Calculated properties

Compound & Space group & System & Functional & Remark & Result & lab value \\
\hline
Ga3NAsSb & Cm, #8 & - & DFT-HSE06 & - & electronic DOS in a window of about ±0.4 eV centered on the Fermi energy 0.065 states/eV per atom & - \\
MgSc2In & Cmcm & Zn substituting for In, 1 in 12 & DFT-r2SCAN & - & electronic DOS in a window of about ±0.4 eV centered on the Fermi energy 0.726 states/eV per atom & - \\
Zr5Zn2Sn & Fmmm, #69 & - & HISS & - & electronic DOS in a window of about ±0.4 eV centered on the Fermi energy 1.043 states/eV per atom & - \\
SrMg6Ga2 & P4/mmm, #123 & - & HSE12s & - & electronic DOS in a window of about ±0.4 eV centered on the Fermi energy 0.347 states/eV per atom & - \\
Zr5NbAu2 & P-4m2, #115 & - & DFT-PBEsol & - & electronic DOS in a window of about ±0.4 eV centered on the Fermi energy 0.902 states/eV per atom; E_mix (ref. Nb3Au and Zr3Au, both Pm-3n) -4.706 meV per atom & - \\
MgLa2Zn3In4 & C222 & Ge substituting for In (site 2 of 3), 1 in 12 & DFT-HSE06 & - & electronic DOS in a window of about ±0.4 eV centered on the Fermi energy 0.274 states/eV per atom & - \\
Y2Ni4SnGe3 & P-4m2 & neutral Ge interstitial, 30-atom cell & HISS & - & electronic DOS in a window of about ±0.4 eV centered on the Fermi energy 0.334 states/eV per atom & - \\
TaNb3Co6Cu2 & Cm, #8 & neutral Cu-on-Nb antisite defect (next to 10 Co, 2 Cu, 3 Nb and 1 Ta), 36 atoms/cell & DFT-PBEsol & - & electronic DOS in a window of about ±0.4 eV centered on the Fermi energy 1.225 states/eV per atom & - \\
Zr6GaBi2 & P-62m, #189 & neutral Zr vacancy (12-fold site), 27 atoms/cell & N12 & - & electronic DOS in a window of about ±0.4 eV centered on the Fermi energy 0.769 states/eV per atom & - \\
RuRh2Al3 & P4/mmm, #123 & Zn at the Al position (8-fold site), 1-in-12 replacement & GAM & - & electronic DOS in a window of about ±0.4 eV centered on the Fermi energy 0.386 states/eV per atom & - \\
Ba2Au & I4/mmm, #139 & La at the Ba position, 1-in-18 replacement & DFT-HSE06 & - & electronic DOS in a window of about ±0.4 eV centered on the Fermi energy 0.797 states/eV per atom & - \\
HfNiCuIn & F-43m, #216 & - & DFT-HSE06 & - & electronic DOS in a window of about ±0.4 eV centered on the Fermi energy 0.271 states/eV per atom & - \\
ScNbPd6 & P4/mmm, #123 & neutral Nb vacancy, 32 atoms/cell & DFT (LDA) & - & electronic DOS in a window of about ±0.4 eV centered on the Fermi energy 0.536 states/eV per atom & - \\
V7Al & Cmmm & neutral V vacancy (next to 2 Al and 6 V), 32-atom cell & r²SCAN+rVV10 & - & electronic DOS in a window of about ±0.4 eV centered on the Fermi energy 1.209 states/eV per atom & - \\
B2CV6 & R-3 & - & DFT-HSE06 & - & electronic DOS in a window of about ±0.4 eV centered on the Fermi energy 0.509 states/eV per atom & - \\
Ir3Ni & P-6m2, #187 & - & HISS & - & electronic DOS in a window of about ±0.4 eV centered on the Fermi energy 0.827 states/eV per atom & - \\
Ti2In3 & P4/m, #83 & Zr at the Ti position, 1-in-12 replacement & DFT-HSE06 & - & electronic DOS in a window of about ±0.4 eV centered on the Fermi energy 0.439 states/eV per atom & - \\
YAu4Zn3 & R-3m, #166 & Sc at the Y position, 1-in-4 replacement & DFT-PBEsol & - & electronic DOS in a window of about ±0.4 eV centered on the Fermi energy 0.366 states/eV per atom & - \\
MnFe2Ni5 & C2/m, #12 & - & DFT-PBEsol & - & electronic DOS in a window of about ±0.4 eV centered on the Fermi energy 1.026 states/eV per atom; spin polarisation in the vicinity of the Fermi level -26.01 %; largest local spin magnetic moment μ_spin 3.040 Bohr magnetons & - \\
Ni2ZnAl2 & P-3m1, #164 & neutral Ni vacancy, 30 atoms/cell & DFT-HSE06 & - & electronic DOS in a window of about ±0.4 eV centered on the Fermi energy 0.323 states/eV per atom & - \\
V15Ru & Pm-3m, #221 & - & MS-B86bl & - & electronic DOS in a window of about ±0.4 eV centered on the Fermi energy 1.463 states/eV per atom & - \\
LaAu2ZnAl2 & C2/m, #12 & Ga at the Au position, 1-in-8 replacement & DFT-PBEsol & - & electronic DOS in a window of about ±0.4 eV centered on the Fermi energy 0.428 states/eV per atom & - \\
NbIr & P4/mmm, #123 & Zr at the Ir position, 1-in-16 replacement & DFT-PBEsol & - & electronic DOS in a window of about ±0.4 eV centered on the Fermi energy 0.745 states/eV per atom & - \\
Rb2CoS2 & Ibam, #72 & P at the S position, P doping level: 5% & DFT-PBEsol & not the ground state & electronic DOS in a window of about ±0.4 eV centered on the Fermi energy 0.599 states/eV per atom; spin polarisation in the vicinity of the Fermi level -60.26 %; net μ_spin per cell 26.93 Bohr magnetons; largest local spin magnetic moment μ_spin 2.164 Bohr magnetons & - \\
4H(b)-tantalum(IV) selenide & - & Lu at the Ta position (site 2 of 2), 1-in-12 replacement & rVV10 & - & electronic DOS in a window of about ±0.4 eV centered on the Fermi energy 0.552 states/eV per atom & - \\
MnB2 (manganese diboride) & P6/mmm, #191 & - & optPBE-vdW & not the ground state & electronic DOS in a window of about ±0.4 eV centered on the Fermi energy 0.369 states/eV per atom; spin polarisation in the vicinity of the Fermi level -4.15 %; largest local spin magnetic moment μ_spin 1.726 Bohr magnetons & ordered moment 2.6 μB (powder, for Mn, neutron diffraction) \\
Ta3Nb4N7 & I4/mmm, #139 & B at the N position (site 4 of 4), B doping level: 14.3% & DFT-r2SCAN & - & electronic DOS in a window of about ±0.4 eV centered on the Fermi energy 0.380 states/eV per atom & - \\
SnGeSi6 & P3m1, #156 & neutral Si vacancy (site 5 of 6), 32 atoms/cell & DFT-PBEsol & - & electronic DOS in a window of about ±0.4 eV centered on the Fermi energy 0.230 states/eV per atom & - \\
Y2ScAu2 & P4/mbm & - & HSEsol & - & electronic DOS in a window of about ±0.4 eV centered on the Fermi energy 0.969 states/eV per atom & - \\
NiCu2Al2 & R3m, #160 & Sn at the Al position (next to 6 Al and 6 Cu), 1-in-14 replacement & r²SCAN+rVV10 & - & electronic DOS in a window of about ±0.4 eV centered on the Fermi energy 0.466 states/eV per atom & - \\
K3TiTa2O9 & P-3m1, #164 & neutral Ti-on-K antisite defect (site 1 of 2), 30 atoms/cell & r²SCAN+D3(BJ) & - & electronic DOS in a window of about ±0.4 eV centered on the Fermi energy 0.224 states/eV per atom & - \\
Ba2RuRhGe2 & P-4m2 & neutral Rh-on-Ru antisite, 24-atom cell & rev-vdW-DF2 & - & electronic DOS in a window of about ±0.4 eV centered on the Fermi energy 0.573 states/eV per atom & - \\